Q: What does MS-PBEl give for orthorhombic KTlSeS (space group Ima2)?
A: The calculated VBM–CBM gap is 1.7 eV.

Q: What does hybrid DFT (HSE06) give for monoclinic La4C4S3O (space group Cm)?
A: The calculated VBM–CBM gap is 3.0 eV.

Q: What does hybrid DFT (HSE06) give for rhombohedral V2WNb2 (space group R-3m)?
A: The calculated VBM–CBM gap is 0.0 eV.

Q: What does DFT (r2SCAN) give for tetragonal PdZr2 (space group I4/mcm)?
A: The calculated VBM–CBM gap is 0.0 eV.

When SrZn2P2 (P-3m1) at ambient pressure is measured, the band gap is 1.7 eV (powder, diffuse reflectance).
Task: estimate the DFT (r2SCAN) result for SrZn2P2 (space group P-3m1) (at 6 GPa).
Answer: calculated VBM–CBM gap 1.0 eV

Q: What does DFT (r2SCAN) give for Si2SnGe (space group Fmm2) (remark: doubtful: the gap is so narrow that the bands may be crossed or inverted)?
A: The calculated VBM–CBM gap is 0.0 eV.

Task: estimate the evGW@r2SCAN result for hexagonal GaBNAs (space group P-6m2) ((0001) biaxial strain, ε = +1%).
Answer: calculated VBM–CBM gap 0.4 eV

Task: estimate the HISS result for hexagonal Hf4ZnC2S (space group P-6m2) (same cell size and shape as Hf4ZnN2S).
Answer: calculated VBM–CBM gap 0.0 eV